First-principles data

optB88-vdW predicts that PbAs [No. 12] has a near-Fermi-level density of states (DOS, window half-width ≈ 0.4 eV) of 0.220 states/eV per atom.
r²SCAN predicts that TaTiIr10 [Pmmm] (-2% biaxial strain in the (001) plane) has a cell length a of 3.792 Å, a b lattice parameter of 3.798 Å, a lattice constant c of 11.85 Å, a mass per unit volume of 20.93 g/cm³, an average nearest-neighbor distance of 2.684 Å and a smallest first-neighbour distance of titanium of 2.683 Å.
PBEsol predicts that MnHfSb₂ [No. 164] has an elastic modulus C12 of 47.23 GPa, an elastic modulus C13 of 60.66 GPa, an elastic modulus C33 of 128.5 GPa, an elastic modulus C44 of 92.95 GPa, a largest local magnetic moment (spin contribution) of 3.142 μ_B and a Poisson's ratio ν_H in the Hill approximation of 0.239.
HSE06 predicts that BaAg₂Ge₃ [No. 191] (remark: without LO-TO splitting) has a highest optical phonon frequency at Γ of 180 cm^-1.
rVV10 gives C₅₂H₃₂N₆ [No. 2] a min. optical phonon freq. at Γ (imag. as negative) of 36.88 cm^-1.
WC gives ordered GaP₀.₅As₀.₂₅Sb₀.₂₅ [No. 156] (-1.5% biaxial strain in the (0001) plane) a theoretical energy gap of 0.00 eV.
LAK gives Hf₂Co₂Zn [No. 71] (remark: doubtful: it includes the strain energy of another functional's geometry) a ΔE_f of -0.11 eV atom⁻¹.
MACE-MPA-0 (machine-learned potential) predicts that Cd6ZnTe7 [R3m] has a G_VRH of 12.35 GPa, a Young's modulus E in the Hill approximation of 33.09 GPa, an elastic modulus C11 of 54.28 GPa, an elastic modulus C12 of 25.69 GPa, an elastic modulus C13 of 22.00 GPa and an elastic modulus C33 of 61.83 GPa.
PBEsol gives WFeNi₆ [No. 123] a mass per unit volume of 11.05 g/cm³, an average nearest-neighbor distance of 2.493 Å, a cell length a of 3.551 Å, a lattice constant c of 7.056 Å and a W-site bond length averaged over the 12 nearest neighbours of 2.515 Å.
When unstrained NiMoO4 (P2/c) is measured, the band gap is 1.7 eV (polycrystal, 295 K, optical reflectance edge). PBEsol+DMFT gives wolframite-type NiMoO4 [P2/c] (-1% biaxial strain in the (001) plane) a theoretical energy gap of 2.55 eV.
rev-vdW-DF2 predicts that InGaAl₄Se₆ [No. 8] (+2.25% shear strain between [010] and [001]) has a strain-induced change in total energy of 0.296 meV/atom and a shear stress τ of 0.162 GPa.
AM05 predicts that Ti₃VRu₄ [No. 123] (remark: doubtful: it includes the strain energy of another functional's geometry) has a ΔE_f of -0.59 eV atom⁻¹.
PBEsol gives Co₄PtNi₄ [No. 139] a magnetization M of 1.05 μB/atom.
WC gives VCoGe [No. 216] a min. optical phonon freq. at Γ (imag. as negative) of 256.9 cm^-1.
PBEsol predicts that a two-dimensional structure of NpSO₅ (+1.2% biaxial strain in its plane) has a magnetization M of 0.14 μB/atom.
PBEsol predicts that thoreaulite (Ta₂SnO₆) (+2% uniaxial strain along [010]) has a strain-induced change in total energy of 2.266 meV/atom and a uniaxial stress (tension positive) of 2.872 GPa.